Computed values

Rb7LiGe6Si2 (space group Pa-3) by HSE06 hybrid DFT → computed smallest direct gap 1.95 eV
Ba2Y2S5 (space group Pnma) by r2SCAN meta-GGA → computed smallest direct gap 2.39 eV
NaAlHfSe4 (space group C2/m) by HSE06 hybrid DFT → computed smallest direct gap 1.56 eV, computed band gap in the presence of spin-orbit coupling 1.51 eV
lead(II) molybdate (space group P2/c) by HSE06 hybrid DFT → computed smallest direct gap 2.88 eV
CdBe2O3 (space group Pm) by r2SCAN meta-GGA → computed smallest direct gap 1.58 eV
(C6H16O3N2)Cl2·H2O (space group P1) by HSE06 hybrid DFT → computed smallest direct gap 6.53 eV
Rb2BaI4 (space group I-42d) by HSE06 hybrid DFT → computed smallest direct gap 4.75 eV
Sr2MnOS3 (space group P1) by r2SCAN meta-GGA → computed smallest direct gap 2.06 eV
Al2GeTe (space group I-42d) by HSE06 hybrid DFT → computed smallest direct gap 1.61 eV
Er2MoO5 (space group P4/m) by HSE06 hybrid DFT (remark: 4f levels left out) → computed smallest direct gap 1.52 eV
zinc thioaluminate (space group P21) by r²SCANh → computed smallest direct gap 4.34 eV, mass per unit volume 2.36 g/cm3, E_compound − E_competing phases 128 meV per atom [measured: ZnAl2S4 (wurtzite, P63mc): density = 2.65 g/cm³ (direct experimental density, not x-ray)]
KAuTe (space group Pmma) by r²SCAN+rVV10 → computed smallest direct gap 0.91 eV
LiPaUO6 (space group Pbcn) by HSE06 hybrid DFT → computed smallest direct gap 3.64 eV, mass per unit volume 8.76 g/cm3
PmTaBr8 (space group P21/c) by r²SCAN+rVV10 (remark: 4f levels left out) → computed smallest direct gap 2.08 eV
FrK2As (space group P-3m1) by HSE06 hybrid DFT → computed smallest direct gap 0.59 eV
K2CuBi (space group Cmcm) by HSE06 hybrid DFT → computed smallest direct gap 1.61 eV, computed band gap in the presence of spin-orbit coupling 1.24 eV
SrAgNbO4 (space group Pmc21) by r2SCAN meta-GGA → computed smallest direct gap 1.89 eV
Rb2(NH2)Cl (space group Pnma) by r²SCAN+rVV10 → computed smallest direct gap 2.92 eV
NiTi2N3 (space group C2/m) by r2SCAN meta-GGA → computed smallest direct gap 0.27 eV
NiWO4 (space group P2/c) by r²SCAN+U → computed smallest direct gap 3.29 eV [measured: NiWO4 (P2/c): smallest direct gap = 3.0 eV (nanostructure, UV-Vis-NIR absorbance)]
MoTcBr7 (space group C2/m) by r²SCAN+rVV10 → computed smallest direct gap 1.31 eV
indium vanadate (space group Pmc21), nonmagnetic calculation by r2SCAN meta-GGA → computed smallest direct gap 1.63 eV
TaNbO4 (space group P21) by HSE06 hybrid DFT → computed smallest direct gap 1.49 eV
Ag2GeS3 (space group Cmc21), nonmagnetic calculation by r²SCAN+rVV10 → computed smallest direct gap 1.14 eV [measured: Ag2GeS3 (Cmc21): smallest direct gap = 2.13 eV (powder, UV-vis diffuse reflectance)]